At the HSE06 hybrid DFT level, Pb3CdSeTe3 (space group Cm) (at 2 GPa) shows a lattice constant a of 14.57 Å, a lattice constant b of 4.398 Å, a lattice constant c of 7.677 Å, a density of 8.183 g/cm³, a mean distance to the nearest neighbour of 3.018 Å and a shortest distance from Cd to its first shell of neighbours of 2.885 Å. At the r2SCAN meta-GGA level, Sr$_{2}$Ge$_{3}$O$_{8}$ (space group C2/m) shows a volume of 12.7 Å³ per atom. At the DFT (PBEsol) level, Fe$_{6}$PtPd (space group Fm$\bar{3}$m) (uniaxial strain ε = +1.5% along [001]) shows a net moment of 2.06 μB per atom. According to r2SCAN meta-GGA, Ag$_{6}$BiSbTe$_{4}$Se$_{4}$ (space group P1) has a volume of 30.6 Å³ per atom. According to r2SCAN meta-GGA, BaIn$_{4}$O$_{7}$ (space group Pmmn) has an energy of formation of -1.97 eV per atom. At the SevenNet-l3i5 (machine-learned potential) level, SbB$_{2}$NAs$_{2}$ (space group Imm2) shows a volume of 15.1 Å³ per atom. At the BEEF-vdW level, Fe3CuO (space group Pm-3m) shows a net moment of 1.41 μB per atom. At the PBEsol+D3(BJ) level, C$_{6}$H$_{6}$IP (space group P2$_{1}$/m) (at a pressure of 1 GPa) shows a theoretical smallest direct gap of 2.953 eV. According to LAK, NaHgPbSb (space group F$\bar{4}$3m) has a mean electron mass of 0.12 electron masses. At the PET-MAD-S 1.6+D3(BJ) (machine-learned potential) level, W$_{2}$HfS$_{5}$Te (space group Cm) shows an energy of formation of -1.06 eV per atom. At the DFT (PBEsol) level, ScCu2Al3 (space group P6/mmm) shows an energy of formation of -0.34 eV per atom. According to DFT (PBEsol), LaY$_{5}$IrSe$_{2}$ (space group Amm2) has a volume of 24.3 Å³ per atom. At the HSE06 hybrid DFT level, MnCu$_{5}$ (space group Amm2) (remark: not the ground state) shows a theoretical band gap of 0.00 eV. When KAuPSe3 (C2/m) is measured, the band gap is 1.93 eV (powder, 295 K, diffuse reflectance absorption edge). According to DFT-LDA, KAuPSe$_{3}$ (space group C2/m) has a theoretical band gap of 0.99 eV. At the MACE-MPA-0+D3(BJ) (machine-learned potential) level, ZrS2 (space group P63mc) (+1% biaxial strain in the (0001) plane) shows a volume of 22.7 Å³ per atom. At the PET-OMAD-S (machine-learned potential) level, Ge$_{3}$Sn$_{2}$S$_{3}$Te$_{2}$ (space group Cm) shows a volume of 24.1 Å³ per atom. Experiment gives unstrained O2 (β, R-3m) a density of 1.495 g/cm³ (crystallographic). According to HSE06+D3, β-O (space group R$\bar{3}$m) ((0001) plane strained biaxially by -2%) has a density of 1.440 g/cm³ and a strain normal to the (0001) plane of 0.802 %. At the DFT (PBEsol) level, Zn$_{3}$WN$_{4}$ (space group I$\bar{4}$2m) (remark: without LO-TO splitting) shows a top optical phonon of 871 cm⁻¹. According to DFT-LDA, CaFe$_{3}$O$_{4}$ (space group Pm$\bar{3}$m) (parallel magnetic moments) has a theoretical band gap of 0.00 eV. When unstrained SnO2 (P42/mnm) is measured, the electron mass is 0.3 m_e (density-of-states). At the HSE06 hybrid DFT level, cassiterite (SnO$_{2}$) (+3% biaxial strain parallel to (100), zero out-of-plane strain) shows a mean electron mass of 0.20 electron masses. At the DFT (PBEsol) level, Sn$_{4}$SSe$_{2}$Te (space group R3m) shows a theoretical band gap of 0.00 eV. According to r2SCAN meta-GGA, UZn2P2O10 (space group C2/m) has a bulk modulus of 90 GPa. According to HSE06 hybrid DFT, Sr$_{2}$AuAl (space group Amm2) has a lowest optical phonon at the zone centre (negative if imaginary) of 51.15 cm⁻¹. According to PET-OMat-S (machine-learned potential), Ta4Rh (space group I4/m) has a volume of 17.4 Å³ per atom.